DFT results

## FeCoSe$_{3}$ (Cmc2$_{1}$)
DFT (PBEsol) results
lattice constant a: 3.466 Å
lattice constant b: 18.30 Å
lattice constant c: 4.842 Å
density: 7.607 g/cm³
mean distance to the nearest neighbour: 2.306 Å

## C$_{5}$H$_{4}$N$_{2}$O$_{3}$S$_{2}$ (P$\bar{1}$), at 2 GPa
HSE06+D3 results
lattice constant a: 5.663 Å
lattice constant b: 7.215 Å
lattice constant c: 8.690 Å
density: 2.100 g/cm³
mean distance to the nearest neighbour: 1.230 Å
experiment: C5H4N2O3S2 (P-1): a = 5.833, b = 7.459, c = 9.197 Å (293 K, X-ray diffraction, on the paper's own axes)

## Mn3AuN (P-4m2), -3% biaxial strain in the (110) plane
DFT (r2SCAN) results
lattice constant a: 4.067 Å
lattice constant c: 3.846 Å
density: 9.823 g/cm³
mean distance to the nearest neighbour: 2.134 Å
shortest distance from Au to its first shell of neighbours: 2.757 Å
longest distance from Au to its first shell of neighbours: 2.955 Å

## Hf$_{3}$Ti$_{2}$Se$_{9}$Te (P3m1), -3% uniaxial strain along [11-20]
r²SCAN+D3(BJ) results
lattice constant a: 3.682 Å
lattice constant c: 31.15 Å
density: 6.797 g/cm³
mean distance to the nearest neighbour: 2.614 Å
shortest distance from Te to its first shell of neighbours: 2.778 Å
longest distance from Te to its first shell of neighbours: 2.801 Å

## PdMn (P4/mmm)
DFT (PBEsol) results
remark: doubtful: the run may have ended in a false, metastable or unconverged electronic or spin state
lattice constant a: 2.773 Å
lattice constant c: 3.627 Å
experiment: a = 2.877, c = 3.585 Å (diffraction)

## A15 Mo3Ga (Pm-3n)
DFT (r2SCAN) results
lattice constant a: 4.946 Å
density: 9.818 g/cm³
mean distance to the nearest neighbour: 2.546 Å
experiment: a = 4.945 Å (300 K, diffraction)

## Cu2HgSnS3Te (Cm)
DFT (PBEsol) results
lattice constant a: 8.050 Å
lattice constant b: 8.069 Å
lattice constant c: 6.868 Å
density: 6.091 g/cm³
mean distance to the nearest neighbour: 2.373 Å
β of the conventional cell: 125.0 °

## ordered Zn$_{4}$Al$_{0.5}$Ga$_{0.5}$ (C2/m)
DFT (r2SCAN) results
lattice constant a: 22.26 Å
lattice constant b: 2.854 Å
lattice constant c: 4.671 Å
density: 6.942 g/cm³
mean distance to the nearest neighbour: 2.656 Å
β of the conventional cell: 92.42 °

## Zn$_{2}$HgTe$_{3}$ (P1), +1.2% uniaxial strain along [001]
DFT (r2SCAN) results
lattice constant a: 4.356 Å
lattice constant b: 7.673 Å
lattice constant c: 10.92 Å
density: 7.090 g/cm³
mean distance to the nearest neighbour: 2.686 Å
shortest distance from Hg to its first shell of neighbours: 2.767 Å

## BaCaMn$_{4}$As$_{4}$ (Pm), +2% biaxial strain in the (001) plane
DFT (PBEsol) results
lattice constant a: 7.026 Å
lattice constant b: 3.830 Å
lattice constant c: 7.235 Å
density: 5.965 g/cm³
mean distance to the nearest neighbour: 2.546 Å
shortest distance from Ca to its first shell of neighbours: 3.027 Å

## AsP (C2/m), at 0.5 GPa
DFT (r2SCAN) results
lattice constant a: 11.10 Å
lattice constant b: 3.039 Å
lattice constant c: 5.471 Å
density: 3.925 g/cm³
mean distance to the nearest neighbour: 2.258 Å
mean distance from the As site to its first shell of neighbours: 2.339 Å

## Ga$_{7}$N$_{2}$As$_{3}$Sb$_{2}$ (R3m)
DFT (r2SCAN) results
lattice constant a: 3.879 Å
lattice constant c: 67.67 Å
density: 5.560 g/cm³
mean distance to the nearest neighbour: 2.278 Å
shortest distance from N to its first shell of neighbours: 1.931 Å
longest distance from N to its first shell of neighbours: 1.946 Å